First-principles data

Task: estimate the GGA-PBE result for Ga4As3P (P-43m) (on the lattice of In4As3P).
Answer: computed bandgap 0.00 eV
Measurements on Ga4As3P (alloy, F-43m) find a band gap of 1.72 eV (film, photoluminescence).

Task: estimate the SCAN result for Pb2TiTaO6 (P4/mmm) (+1.6% uniaxial strain along [110]) (remark: doubtful).
Answer: largest single-site spin moment (m_max) 0.524 μ_B

Task: estimate the GGA-PBEsol result for ordered Ga0.875Al0.125As0.75Sb0.25 (Pm) (constrained to the Ga7AlP6Sb2 lattice).
Answer: average nearest-neighbor distance 2.403 Å and average distance from the As site to its 4 nearest neighbors 2.399 Å

Task: estimate the GGA-PBEsol result for CrSb (Pnma) (at 10 GPa).
Answer: mass per unit volume 8.268 g/cc, average nearest-neighbor distance 2.564 Å and min. NN distance for Cr 2.564 Å
Experimentally, CrSb (hexagonal, P63/mmc) at ambient pressure has a density of 7.11 g/cm³ (298 K).

Q: What does PET-MAD-S 1.6 (machine-learned potential) give for ordered Si0.5Ge0.5 (Cm)?
A: The formation energy is 0.00 eV per atom.

Task: estimate the GGA-PBE result for CuO (P4_2/mmc) (+0.75% axial strain in the [001] direction).
Answer: density of states N(E) averaged over approximately EF ± 0.2 eV 0.569 states/eV per atom, average band velocity magnitude at EF 2.894 10⁵ m/s, elastic strain energy 0.429 meV/atom and uniaxial normal stress (compression negative) 1.707 GPa

Q: What does PW91 give for Na2Nb2O3Te3 (R3m)?
A: The computed bandgap is 0.00 eV.

Q: What does GGA-PBEsol give for ordered Hf0.5Ti0.5O2 (P-4m2)?
A: The V/N is 10.3 Å3/atom.

Task: estimate the r²SCAN result for RhCo2Ni (P3m1) (remark: doubtful: it includes the strain energy of another functional's geometry).
Answer: formation energy 0.03 eV per atom

Q: What does GGA-PBE give for M'-TaYO4 (pressure: 10 GPa)?
A: The V/N is 11.8 Å3/atom.
Experiment gives TaYO4 (P2/c) at ambient pressure a volume of 12.25 Å³/atom (diffraction).

Task: estimate the MACE-MPA-0 (machine-learned potential) result for Al2BiScO6 (R32).
Answer: formation energy -2.73 eV per atom

Q: What does GFN1-xTB (tight binding) give for GaB3N2P2 (P3m1)?
A: The V/N is 12.2 Å3/atom.